First-principles data

formula	symmetry	system	functional	remark	result	experiment
guanajuatite (bismuth triselenide)	-	(100) slab, 5.8 Å slab	GGA-PBE	-	average nearest-neighbour interatomic distance 2.767 Å; separation of the film's two opposite outermost atomic planes 5.531 Å; minimum interatomic distance 2.689 Å	-
matlockite-type BaFCl	P4/nmm	-	PET-MAD-S 1.6 (machine-learned potential)	-	volume per atom 23.5 Å^3/atom	volume 23.56 Å³/atom (diffraction)
Hf$_{2}$CH	R$\bar{3}$m	-	GGA-PBEsol	-	lattice parameter a 3.279 Å; unit-cell edge length c 15.47 Å; mass density 12.79 g cm⁻³; average nearest-neighbour interatomic distance 2.270 Å; minimum interatomic distance 2.248 Å	-
Al$_{3}$As$_{2}$Sb	I$\bar{4}$m2	neutral Al vacancy (V$_{\mathrm{Al}}$) (next to 4 As), 54-site supercell	HSE	doubtful	calculated widest band gap in the vicinity of the Fermi level 0.979 eV; net μ$_{spin}$ per cell 3 μB; maximum atom-resolved spin moment 0.269 μB	-
Hf$_{2}$Ti$_{2}$CN$_{3}$	R$\bar{3}$m	-	optB88-vdW	-	DOS within ~0.4 eV of E$_{F}$ 0.298 states/eV per atom	-
GaAl$_{2}$N$_{3}$ (010) surface	Imm2	18.7 Å slab	HSE06@PBE	-	ionization energy 6.60 eV	-
ilmenite lithium metaniobate (11$\bar{2}$0) surface	-	10.4 Å slab	HSE06@PBE	-	calculated smallest direct gap 5.744 eV	bulk LiNbO3 (R3c): smallest direct gap 3.8 eV (single crystal, optical absorption)
wurtzite AlN	P63mc	-	DFT-LDA	-	volume per atom 10.1 Å^3/atom	volume 10.43 Å³/atom (diffraction)
AuCu$_{2}$Sn (100) surface	Ama2	8.9 Å slab	SevenNet-l3i5 (machine-learned potential)	-	surface energy 0.74 J m-2	-
dibarium nitride (Ba$_{2}$N)	R$\bar{3}$m	-	GGA-PBEsol	-	volume per atom 33.6 Å^3/atom	volume 35.03 Å³/atom (293 K, diffraction)
1T-SnSe2	P-3m1	sheet, 3 layers	DFT-LDA	-	reciprocal of the direction-averaged inverse hole effective mass 1.168 m₀	-
Nb$_{2}$CTe (100) surface	Imm2	9.6 Å slab	GGA-PBEsol	-	calculated energy band gap 0.00 eV	-